DFT results

[AM05] cesium tellurite (Cs2TeO3) (space group P3): theoretical widest gap near the Fermi level = 3.612 eV, theoretical gap between filled and empty levels = 3.612 eV
[HSE06] K1 Na1 O6 Ru2 (space group C2/c) (remark: not the ground state): theoretical widest gap near the Fermi level = 2.304 eV, theoretical gap between filled and empty levels = 2.304 eV, largest spin moment on one atom = 0.487 μB
[HSE06] Ca5 O6 V1 (space group C2/m), neutral Ca vacancy (site 2 of 3), 36 atoms per supercell (remark: not the ground state; doubtful): theoretical widest gap near the Fermi level = 2.482 eV
[LDA] Ac2 H4 S1 (space group R-3m), neutral Ac vacancy, 49 atoms per supercell (remark: doubtful: the moment doesn't fit the electron count, so bands are partly filled on this k-mesh): theoretical widest gap near the Fermi level = 1.315 eV, theoretical gap between filled and empty levels = 0.000 eV
[HSE06] ZrSiC2 (space group P3m1), neutral C vacancy (4-fold site), 36-atom cell (remark: doubtful: the moment doesn't fit the electron count, so bands are partly filled on this k-mesh): theoretical widest gap near the Fermi level = 0.442 eV, theoretical gap between filled and empty levels = 0.000 eV, net spin moment of the cell = 1 μB, largest spin moment on one atom = 0.109 μB
[HSE06] Al2 N6 Sc3 Y1 (space group P2/m), neutral Al vacancy, 24 atoms per supercell: theoretical widest gap near the Fermi level = 0.385 eV, theoretical gap between filled and empty levels = 0.000 eV, net spin moment of the cell = 2.998 μB, largest spin moment on one atom = 0.451 μB
[PBEsol+D3(BJ)] F2 O1 Te1 (space group Pca2_1): theoretical widest gap near the Fermi level = 2.944 eV, theoretical gap between filled and empty levels = 2.944 eV
[r²SCAN] orthorhombic cesium permanganate (space group Pnma), Re-on-Mn substitution, sublattice concentration 1/4: theoretical widest gap near the Fermi level = 2.510 eV, theoretical gap between filled and empty levels = 2.510 eV
[vdW-DF] gurimite (barium orthovanadate): theoretical widest gap near the Fermi level = 3.914 eV, theoretical gap between filled and empty levels = 3.914 eV [measured: band gap 3.8 eV (powder, diffuse reflectance)]
[TPSS] As4 Si3 (space group P-43m): theoretical widest gap near the Fermi level = 0.462 eV, theoretical gap between filled and empty levels = 0.462 eV
[M06-2X] W4S7Te (space group Pm): theoretical widest gap near the Fermi level = 3.223 eV, theoretical gap between filled and empty levels = 3.223 eV
[HSE06] Ge2 N8 Si3 Sn1 (space group Imm2), neutral N vacancy (next to 2 Ge and 2 Si), 28 atoms per supercell (remark: doubtful): theoretical widest gap near the Fermi level = 0.737 eV, net spin moment of the cell = 0.000 μB, largest spin moment on one atom = 0.000 μB
[HSE06] Cd2 Hg1 Te4 Zn1 (space group Amm2), B-on-Zn substitution, sublattice concentration 1/4: theoretical widest gap near the Fermi level = 0.857 eV, theoretical gap between filled and empty levels = 0.000 eV
[mBEEF] α-UCdO4, Ga-on-Cd substitution, sublattice concentration 1/4: theoretical widest gap near the Fermi level = 1.730 eV, theoretical gap between filled and empty levels = 0.000 eV
[DSH] Hg1 Mg1 Se2 (space group P1): theoretical widest gap near the Fermi level = 2.103 eV, theoretical gap between filled and empty levels = 2.103 eV
[HSE06] Bi2 O4 Sr1 (space group C2/m), Lu-on-Bi substitution (site 1 of 2), sublattice concentration 1/8: theoretical widest gap near the Fermi level = 3.484 eV, theoretical gap between filled and empty levels = 3.484 eV
[HSE06] Ba2 La1 O6 Ru1 (space group P-1), Br-on-O substitution (site 3 of 3), sublattice concentration 1/18 (remark: not the ground state; doubtful): theoretical widest gap near the Fermi level = 1.330 eV
[HISS] Bi1 O3 Y1 (space group C2/c): theoretical widest gap near the Fermi level = 4.878 eV, theoretical gap between filled and empty levels = 4.878 eV [measured: Bi1 O3 Y1 (defective fluorite-type cubic, Fm-3m): smallest direct gap 3.6 eV (film, spectroscopic ellipsometry and optical transmission)]
[PBEsol] y-yttrium pyrosilicate, B-on-Si substitution (site 1 of 2), sublattice concentration 1/8: theoretical widest gap near the Fermi level = 4.763 eV, theoretical gap between filled and empty levels = 0.371 eV
[HSE06] Ge1 Si1 Sn2 (space group I-42d), neutral Ge on the Sn site, 32 atoms per supercell: theoretical widest gap near the Fermi level = 0.469 eV, theoretical gap between filled and empty levels = 0.469 eV
[SOGGA11-X] Ag1 Ca3 S8 Y3 (space group R-3m), neutral S vacancy (5-fold site), 30 atoms per supercell: theoretical widest gap near the Fermi level = 2.365 eV, theoretical gap between filled and empty levels = 2.365 eV
[LDA] Cd1 Mg1 S1 Se1 (space group Pmc2_1): theoretical widest gap near the Fermi level = 1.484 eV, theoretical gap between filled and empty levels = 1.484 eV
[SOGGA11] orthorhombic barium orthosilicate, Sr-on-Ba substitution (7-fold site), sublattice concentration 1/8: theoretical widest gap near the Fermi level = 5.105 eV, theoretical gap between filled and empty levels = 5.105 eV
[HSE06] Cl6 K1 Ni1 Rh1 (space group P312): theoretical widest gap near the Fermi level = 3.643 eV, theoretical gap between filled and empty levels = 3.643 eV, largest spin moment on one atom = 1.641 μB
[GW (G₀W₀@r2SCAN)] barium indium tantalate (Ba2InTaO6) (space group Fm-3m), Sc-on-Ba substitution, sublattice concentration 1/8: theoretical widest gap near the Fermi level = 4.133 eV
[PBE0] double perovskite Sr2InSbO6: theoretical widest gap near the Fermi level = 4.286 eV, theoretical gap between filled and empty levels = 4.286 eV [measured: band gap 4.2 eV (powder, diffuse reflectance)]
[r²SCAN] Al2 B5 N7 (space group R3m): theoretical widest gap near the Fermi level = 3.596 eV, theoretical gap between filled and empty levels = 3.596 eV
[HSE06+D3(BJ)] 2H-molybdenum disulphide (space group P6_3/mmc): theoretical widest gap near the Fermi level = 1.449 eV, theoretical gap between filled and empty levels = 1.449 eV
[PBEsol] ceria (cerium dioxide) (space group Fm-3m): theoretical widest gap near the Fermi level = 1.984 eV, theoretical gap between filled and empty levels = 1.984 eV [measured: band gap 3.15 eV]
[HSE06] B1 H1 O4 Zn2 (space group P2_1), Si-on-B substitution, 25% Si-doped: theoretical widest gap near the Fermi level = 2.282 eV, theoretical gap between filled and empty levels = 1.861 eV, net spin moment of the cell = 1 μB, largest spin moment on one atom = 0.110 μB [measured: undoped B1 H1 O4 Zn2 (P21): band gap 5.33 eV (powder, 295 K, diffuse reflectance)]
[HSE06] ScIn2AlN4 (space group P2/m), S substituting for N (next to 2 Al, 3 In and 1 Sc), 1 in 16: theoretical widest gap near the Fermi level = 1.329 eV, theoretical gap between filled and empty levels = 0.000 eV
[mTASK] ScIn2N3 (space group Cc), Pb substituting for In (site 2 of 2), 1 in 12: theoretical widest gap near the Fermi level = 1.778 eV, theoretical gap between filled and empty levels = 0.000 eV